Simulation summary

Mn2Si (C2/m, monoclinic)
functional: DFT (r2SCAN)
mean atomic volume: 12.8 Å^3/atom

MgLi2Cs3PSeS (Pmn21, orthorhombic)
functional: rev-vdW-DF2
mean atomic volume: 27.6 Å^3/atom

Sr3La2Te2O12 (P21/c)
functional: DFT (r2SCAN)
mean atomic volume: 15.1 Å^3/atom

Zr21La6C26 (Fm-3m, cubic)
functional: DFT (r2SCAN)
mean atomic volume: 14.5 Å^3/atom

Pt3Th (R-3m, rhombohedral)
functional: DFT (r2SCAN)
mean atomic volume: 19.1 Å^3/atom

SnMn3ZrB (P6/mmm, hexagonal)
functional: DFT (r2SCAN)
mean atomic volume: 14.6 Å^3/atom

Sr2CaMoO6 (P21/c)
functional: DFT (r2SCAN)
mean atomic volume: 13.8 Å^3/atom
measured: volume 13.79 Å³/atom (diffraction)

Ga31BiAs8P24 (R3m)
functional: r2SCANh
mean atomic volume: 21.1 Å^3/atom

SrPd5Pt3TlSi8 (Pm)
functional: DFT (r2SCAN)
mean atomic volume: 17.9 Å^3/atom

AlNaSi (P4/nmm, tetragonal)
functional: DFT (r2SCAN)
mean atomic volume: 20.5 Å^3/atom
measured: volume 21.03 Å³/atom (diffraction)

cubic perovskite MgRbF3 (Pm-3m, cubic)
functional: DFT (r2SCAN)
mean atomic volume: 13.4 Å^3/atom

RhCa6Ba2 (Fm-3m, cubic)
functional: r2SCAN+rVV10
mean atomic volume: 42.3 Å^3/atom

TaNbS (P4/nmm)
functional: vdW-DF3-opt2
mean atomic volume: 16.7 Å^3/atom

ReHoB4 (Pbam, orthorhombic)
functional: DFT (r2SCAN)
mean atomic volume: 10.2 Å^3/atom

SnHfN2 (P21/m, monoclinic)
functional: DFT (r2SCAN)
mean atomic volume: 17.1 Å^3/atom

Bi2K6O (R-3, rhombohedral)
functional: r2SCAN+rVV10
mean atomic volume: 33.9 Å^3/atom

pyrite-type PtBi2 (Pa-3), no spin
functional: r2SCAN+rVV10
mean atomic volume: 25.5 Å^3/atom
measured: PtBi2 (Pa-3): volume 25.09 Å³/atom (diffraction)

GaInI4 (Pnna, orthorhombic)
functional: r2SCAN+rVV10
mean atomic volume: 39.9 Å^3/atom

LuHfTaN4 (P21/c)
functional: DFT (r2SCAN)
mean atomic volume: 11.9 Å^3/atom

Zn4PS2Cl (I-42m, tetragonal)
functional: DFT (r2SCAN)
mean atomic volume: 20.6 Å^3/atom

Li3V4O12 (P-1)
functional: r2SCAN+rVV10
mean atomic volume: 9.9 Å^3/atom

Ta4KBTe4 (Ima2, orthorhombic)
functional: DFT (r2SCAN)
mean atomic volume: 27.1 Å^3/atom

BaSiTeSe2 (Pnma, orthorhombic)
functional: DFT (r2SCAN)
mean atomic volume: 30.0 Å^3/atom

TaTiC2 (I41/amd, tetragonal)
functional: DFT (r2SCAN)
mean atomic volume: 10.7 Å^3/atom